LuPd₂Si₂ (I4/mmm, no. 139), neutral palladium-site vacancy, 25-atom cell, chemical potentials of the pure elements by r2SCAN meta-GGA -> energy of formation 1.89 eV
Nb₃Au₂ (I4/mmm, no. 139), platinum-for-niobium substitution (next to 2 Au and 12 Nb), substituted fraction x = 1/15 by rev-vdW-DF2 -> D(E) averaged from about 0.4 eV below to about 0.4 eV above EF 0.722 states/eV per atom
Al₃GaSi₂O₁₀ (Cm, no. 8) by r2SCAN meta-GGA -> ε(0) 12.5
AuCu₅ (Cmmm, no. 65) by HSE06 hybrid DFT (remark: doubtful: it includes the strain energy of another functional's geometry) -> formation enthalpy -0.03 eV per atom
TaNb₂C₂ (R3̄m, no. 166), scandium-for-niobium substitution, substituted fraction x = 1/14 by MACE-MPA-0 (machine-learned potential) -> substitution energy E_sub 0.06 eV
NiB4 (R-3m), (11-20) surface, 5.8 Å film by HSE06 hybrid DFT -> computed band-gap energy 0.00 eV
Au₁₂AgIn₃ (Amm2, no. 38), neutral indium-site vacancy (site 2 of 2), 32-atom cell, chemical potentials of the pure elements by r2SCAN+SOC (remark: doubtful: it includes the strain energy of another functional's geometry) -> energy of formation 1.19 eV
Mo₂SiGe₃(010) surface (Cm, no. 8), slab thickness = 8.2 Å by DFT-LDA -> workfunction 4.91 eV
Al₄N₂PAs(112̄0) surface (P3m1, no. 156), slab thickness = 3.5 Å by DFT-LDA -> valence band maximum below the vacuum level 5.77 eV
CdInGaO4 (Cm), neutral Cd vacancy, 28-atom cell, from the pure elements by vdW-DF-cx (remark: doubtful: it includes the strain energy of another functional's geometry) -> energy of formation 4.91 eV
BaZn2AlGe (I4mm), neutral Ge vacancy, 25-atom cell, from the pure elements by PET-MAD-S 1.6 (machine-learned potential) -> energy of formation 1.80 eV
ZrPd₁₄Au (P4/mmm, no. 123), neutral oxygen at an interstitial site, 32-atom simulation cell by HSE06 hybrid DFT -> D(E) averaged from about 0.4 eV below to about 0.4 eV above EF 0.750 states/eV per atom
MoTlOCl₄, nitrogen-for-oxygen substitution in a sheet, substituted fraction x = 1/4 by HSE06 hybrid DFT -> valence band maximum below the vacuum level 7.32 eV
CaTa₂O₆ (C2/m, no. 12) by r2SCAN meta-GGA -> a 9.977 Å, unit cell dimension b 3.817 Å, length of lattice vector c 7.241 Å
Sn₆Ge₂Te₃Se₅ (I4/mmm, no. 139) by PET-OMAD-S (machine-learned potential) -> formation enthalpy -0.31 eV per atom
HfCu2 (I4/mmm), (110) surface, 11.5 Å film by vdW-DF-cx -> workfunction 4.45 eV
RbKAuSb (P2₁/m, no. 11), cesium-for-rubidium substitution, substituted fraction x = 1/8 by DFT-LDA (remark: doubtful: it includes the strain energy of another functional's geometry) -> substitution energy E_sub -0.06 eV
CsRbSe6 (P1) by PET-OMat-S (machine-learned potential) -> Hill-averaged shear modulus GH 3.99 GPa, E_Hill 10.25 GPa, highest zone-center phonon frequency of the computed cell 252.1 1/cm, energy of mixing ΔE_mix (reference states: CsSe₃ and RbSe₃, both in space group P1̄) 2.571 meV atom⁻¹, Hill-averaged Poisson ratio 0.283, polycrystalline longitudinal sound velocity 1.851 km/s
Hf₃Cu₄Si₂(101̄0) surface (P6̄2m, no. 189), slab thickness = 21.6 Å by HSE03 -> D(E) averaged from about 0.2 eV below to about 0.2 eV above EF 0.336 states/eV per atom
K₄InBr₅ (I4/m, no. 87) by r2SCAN meta-GGA -> computed band-gap energy 3.30 eV
AuCu₂(110) surface (I4/mmm, no. 139), slab thickness = 4.3 Å by MACE-MPA-0 (machine-learned potential) -> specific surface energy 0.94 J/m2
Zr₃C₂N(101̄0) surface (P3̄m1, no. 164), slab thickness = 11.4 Å by r2SCAN meta-GGA -> D(E) averaged from about 0.2 eV below to about 0.2 eV above EF 0.388 states/eV per atom
PbHfO3 (R-3) by HSE06 hybrid DFT (remark: doubtful: it relaxed to a cell whose proportions differ from the given one's by over 8%) -> computed Eg (direct) 4.849 eV; vs measured: PbHfO3 (perovskite, Pbam): band gap = 3.4 eV (optical measurement)
Li₃MgAl₄ (P4̄m2, no. 115) by DFT (PBEsol) -> D(E) averaged from about 0.4 eV below to about 0.4 eV above EF 0.333 states/eV per atom
In₂Ga₃P₅ (I4̄m2, no. 119) by HSE06 hybrid DFT -> formation enthalpy -0.42 eV per atom
TiO₂-II(110) surface (Pbcn, no. 60), slab thickness = 3.5 Å by r2SCAN+rVV10 -> CBM depth below vacuum 4.36 eV; vs measured: TiO2 (phase not stated): electron affinity = 4.8 eV (single crystal, (110) face, derived from measured work function minus bulk Fermi level depth, UPS and conductivity)
La6IrTe2 (P-62m) by MACE-MPA-0 (machine-learned potential) -> bulk modulus B0 56 GPa
Ba₃Ca₃As₄P₂ (R32, no. 155) by HSE06 hybrid DFT -> Debye temperature derived from elastic moduli 269.5 K
CoNi₃ (R3̄m, no. 166) by r2SCAN meta-GGA -> D(E) averaged from about 0.4 eV below to about 0.4 eV above EF 1.022 states/eV per atom, spin polarisation in the vicinity of the Fermi level -72.97 %, largest atomic spin magnetic moment 1.944 Bohr magnetons; vs measured: CoNi3 (Fm-3m): ordered moment = 1.9 μB (for Co, neutron diffraction)
TiMo2Al2, (100) film, about 10 Å thick (on the ordered crystal's own axes), with Co for the outermost Al by HSE06 hybrid DFT (remark: doubtful) -> workfunction 4.03 eV
MnFe₃Ni₄ (P2/m, no. 10), neutral manganese antisite on the nickel site (next to 8 Fe and 4 Ni), 32-atom simulation cell by r2SCAN meta-GGA -> D(E) averaged from about 0.4 eV below to about 0.4 eV above EF 0.622 states/eV per atom, spin polarisation in the vicinity of the Fermi level -53.69 %, total spin moment ms of the cell 63.62 Bohr magnetons, largest atomic spin magnetic moment 3.636 Bohr magnetons
W₂RuIr₄Cu (P3m1, no. 156) by BLYP (remark: doubtful: it includes the strain energy of another functional's geometry) -> formation enthalpy -0.04 eV per atom